Formula & Space group & Theory & Average volume per atom [A^3/atom] & observed \\
\hline
Fe$_{2}$Co$_{2}$Ni & C2/m, monoclinic & MEAM (force field) & 11 & - \\
Ta$_{3}$Nb$_{2}$Si$_{3}$C$_{2}$ & Imm2, orthorhombic & DFT (PBEsol) & 14 & - \\
Al$_{2}$Ga$_{2}$P$_{3}$As & Cm, monoclinic & DFT (PBE) & 22 & - \\
α-SnO & P4/nmm, tetragonal & rev-vdW-DF2 & 18 & volume 18.13 Å³/atom (296 K, diffraction) \\